{"formula": "Al9Ru2", "sg": "P2_1/c, no. 14", "xc": "SevenNet-0 (machine-learned potential)", "lowest optical phonon at the zone centre (negative if imaginary) [cm⁻¹]": 30.23}
{"formula": "GeIn2O6Sn", "sg": "P-6m2, no. 187", "case": "at 16 GPa", "xc": "PBE", "theoretical band gap [eV]": 0.0}
{"formula": "Cd2SeTe", "sg": "Amm2", "xc": "LDA", "density of states within about 0.2 eV of the Fermi level [states/eV per atom]": 0.203, "mean Fermi velocity [10⁵ m/s]": 4.109}
{"formula": "GeO8Si3", "sg": "C2/m, no. 12", "case": "at 6 GPa", "xc": "RPBE+D3", "hole mass (harmonic mean over directions) [m_e]": 1.263}
{"formula": "NaNdS2", "sg": "R-3m, no. 166", "case": "-0.5% biaxial strain in the (0001) plane", "xc": "PBE", "magnetic moment [μB per atom]": 0.8}
{"formula": "alpha-Gd", "xc": "PBEsol+SOC", "remark": "doubtful", "density of states within about 0.2 eV of the Fermi level [states/eV per atom]": 2.472}
{"formula": "LaRu3Si2", "sg": "P6/mmm, no. 191", "case": "started as P63/mcm", "xc": "PBEsol", "density of states within about 0.4 eV of the Fermi level [states/eV per atom]": 0.860, "energy relative to the P6/mmm structure [meV/atom]": 0.98}
{"formula": "Mo2SSe3", "case": "2D sheet", "xc": "PBE", "remark": "doubtful", "ionization energy [eV]": 5.3}
{"formula": "δ-NW", "sg": "P-6m2, no. 187", "xc": "LDA", "lattice constant a [Å]": 2.837, "lattice constant c [Å]": 2.861, "density [g/cm³]": 16.47, "mean distance to the nearest neighbour [Å]": 2.175, "lab value": "a = 2.893, c = 2.826 Å (hexagonal, WC type (Bh), possibly oxygen-containing), density 15940 kg/m³, or 15.94 g/cm³ (hexagonal)"}
{"formula": "As2Mo", "sg": "C2/m, no. 12", "xc": "r2SCAN", "lattice constant a [Å]": 9.073, "lattice constant b [Å]": 3.327, "lattice constant c [Å]": 7.744, "density [g/cm³]": 8.014, "mean distance to the nearest neighbour [Å]": 2.545, "β of the conventional cell [°]": 119.4, "lab value": "a = 9.062, b = 3.296, c = 7.715 Å (monoclinic OsGe2-type, C12/m1 setting, powder XRD, on the paper's own axes)"}
{"formula": "PrMnCo", "sg": "Ima2", "case": "+2.4% biaxial strain in the (001) plane", "xc": "PBE", "remark": "doubtful", "density of states within about 0.2 eV of the Fermi level [states/eV per atom]": 2.508}
{"formula": "BaClK3Se2", "sg": "P4/mmm, no. 123", "xc": "rev-vdW-DF2", "shear modulus (Hill average) [GPa]": 11.19, "Young's modulus (Hill average) [GPa]": 28.37, "elastic constant C11 [GPa]": 48.58, "elastic constant C12 [GPa]": 6.93, "elastic constant C13 [GPa]": 3.99}
{"formula": "TaNbV2O10", "sg": "Amm2", "case": "+1% biaxial strain in the (001) plane", "xc": "LDA+U", "remark": "doubtful", "hole mass (harmonic mean over directions) [m_e]": 2.069}
{"formula": "CrMn3O8", "sg": "C2/m, no. 12", "case": "-1.6% uniaxial strain along [001]", "xc": "PBE", "magnetic moment [μB per atom]": 0.1}
{"formula": "clinoenstatite (MgSiO3)", "sg": "P21/c", "case": "+1.2% uniaxial strain along [100]", "xc": "PBEsol", "energy relative to the unstrained cell [meV/atom]": 0.856, "uniaxial stress, positive in tension [GPa]": 2.206}
{"formula": "KSn2AsBr2", "sg": "P-6m2", "xc": "PET-MAD-S 1.6 (machine-learned potential)", "shear modulus (Hill average) [GPa]": 15.34, "Young's modulus (Hill average) [GPa]": 39.44, "elastic constant C11 [GPa]": 43.55, "elastic constant C12 [GPa]": 21.45, "elastic constant C13 [GPa]": 21.88, "elastic constant C33 [GPa]": 61.34}
{"formula": "C2SiTi", "sg": "P3m1, no. 156", "xc": "PET-MAD-S 1.6 (machine-learned potential)", "volume [Å³ per atom]": 12}
{"formula": "CGe2Si4", "sg": "Cm, no. 8", "xc": "PET-OMAD-S (machine-learned potential)", "shear modulus (Hill average) [GPa]": 60.20, "Young's modulus (Hill average) [GPa]": 149.9}
{"formula": "CoF4Pd", "sg": "Cmmm, no. 65", "case": "+1% biaxial strain in the (001) plane", "xc": "CHGNet 0.3.0 (machine-learned potential)", "energy relative to the unstrained cell [meV/atom]": 0.554, "mean in-plane stress, positive in tension [GPa]": 0.720}
{"formula": "Cd5SSe5Zn", "sg": "Pm, no. 6", "case": "+1.2% uniaxial strain along [010]", "xc": "RPBE", "volume [Å³ per atom]": 29}
{"formula": "beta-O6P2Zn", "case": "-1% biaxial strain in the (001) plane", "xc": "PBEsol", "volume [Å³ per atom]": 13, "lab value": "unstrained O6P2Zn (Cc): volume 13.17 Å³/atom (293 K, diffraction)"}
{"formula": "La2O2Te", "sg": "I4/mmm, no. 139", "case": "+1% biaxial strain in the (001) plane", "xc": "PBE", "energy relative to the unstrained cell [meV/atom]": 2.020, "mean in-plane stress, positive in tension [GPa]": 1.503}
{"formula": "α-Ti", "xc": "EAM (force field)", "remark": "without LO-TO splitting", "highest zone-center phonon [cm⁻¹]": 317}
{"formula": "NbSe8Ta", "sg": "P422, no. 89", "xc": "PBEsol", "density of states within about 0.2 eV of the Fermi level [states/eV per atom]": 0.258}
{"formula": "InAlP2", "sg": "R3m", "case": "-2.4% uniaxial strain along [11-20]", "xc": "r2SCAN+rVV10", "volume [Å³ per atom]": 23}
{"formula": "Ca2Cl2O2Pd", "sg": "I4/mmm, no. 139", "case": "on the lattice of Ca2CuO2Cl2", "xc": "PBEsol", "theoretical band gap [eV]": 0.0}
{"formula": "Rb4S4V", "sg": "P-43m, no. 215", "case": "+2% biaxial strain in the (110) plane", "xc": "r2SCAN", "magnetic moment [μB per atom]": 0.1}
{"formula": "O2Te", "sg": "P4_32_12, no. 96", "xc": "PBE+D3(BJ)", "remark": "doubtful: it includes the strain energy of another functional's geometry", "formation energy [eV per atom]": -1.1, "lab value": "formation enthalpy -77.69 kcal/mol (298 K)"}
{"formula": "ThIr2Si2", "sg": "P4/nmm", "case": "-1.5% biaxial strain in the (001) plane", "xc": "r2SCAN", "volume [Å³ per atom]": 17}
{"formula": "quartz-type BO4P", "sg": "P3_121, no. 152", "xc": "PBEsol", "formation energy [eV per atom]": -2.4}
{"formula": "Cu2MgS4Sn", "sg": "I-4, no. 82", "case": "+1.5% uniaxial strain along [001], other dimensions held", "xc": "PBEsol", "theoretical band gap [eV]": 0.3, "lab value": "Cu2MgS4Sn (I-4): band gap 1.55 eV (film, optical absorption)"}
{"formula": "BaS2", "sg": "I4/mmm, no. 139", "xc": "SevenNet-l3i5+D3(BJ) (machine-learned potential)", "volume [Å³ per atom]": 27, "lab value": "BaS2 (C2/c): volume 29.04 Å³/atom (diffraction)"}